Simulation summary

Gd$_{4}$Pt$_{3}$Sb$_{2}$ (Amm2)
functional: PBE
total magnetic moment per atom: 1.59 Bohr magnetons per atom

Na$_{2}$BeSi$_{5}$O$_{12}$ (C2)
functional: r2SCAN
ρ: 3.28 g cm⁻³
energy above the convex hull of competing phases: 101 meV/atom
cohesive energy: 5.97 eV per atom

BiOsTcO$_{6}$ (P$\bar{3}$1c)
functional: r2SCAN
maximum on-site magnetic moment: 1.60 Bohr magnetons
saturation magnetization: 0.00 T

KLiN (I4/mmm), spin-restricted
functional: r2SCAN+rVV10
computed E$_{gap}$: 0.22 eV

ScCrB$_{3}$ (Cmcm), spin-restricted
functional: r2SCAN
bulk modulus: 235 GPa

VPS$_{4}$ (C2/m)
functional: r2SCAN+rVV10
total magnetic moment per atom: 0.00 Bohr magnetons per atom

LuSbTe (P4/nmm)
functional: r2SCAN
cell volume per atom: 27.1 Å^3/atom

lanthanum borate (Pnma)
functional: PBE
cell volume per atom: 12.7 Å^3/atom
lab value: volume = 12.52 Å³/atom (diffraction)

TiNbC$_{2}$ (R$\bar{3}$m)
functional: PBE
formation energy from the elements: -0.72 eV per atom

Na$_{6}$MgF$_{8}$ (Fm$\bar{3}$m)
functional: r2SCAN
cell volume per atom: 12.8 Å^3/atom

Cs$_{2}$KIrO$_{6}$ (Fm$\bar{3}$m)
functional: the learned potential PET-MAD, at its own relaxed structure and not DFT's
volume after relaxation with a machine learning potential: 18.10 Å^3/atom
MLIP formation energy (MLIP-relaxed structures): -1.124 eV per atom
ΔE$_{MLIP}$ vs. competing phases (all phases MLIP-relaxed): 6 meV/atom

manganese chromate (Pca2$_{1}$)
functional: r2SCANh
formation energy from the elements: -1.95 eV per atom

SrCa$_{2}$H$_{4}$Te (P4/mmm), gap: HSE06, wavelength: 589, thickness: 500
functional: r2SCAN
computed E$_{P}$ at the smallest direct gap: 0.01 eV

NaCrAs (P4/nmm)
functional: r2SCAN+rVV10
ρ: 4.30 g cm⁻³
energy above the convex hull of competing phases: -3 meV/atom
cohesive energy: 3.07 eV per atom
DOS at the Fermi level: 0.50 per eV per atom

beryllium fluoride (Imm2)
functional: PBE
formation energy from the elements: -3.23 eV per atom
lab value: BeF2 (phase not stated): formation enthalpy = -1000 kJ/mol (298 K)

Lu$_{2}$HgS$_{4}$ (Fd$\bar{3}$m)
functional: r2SCAN
bulk modulus: 70 GPa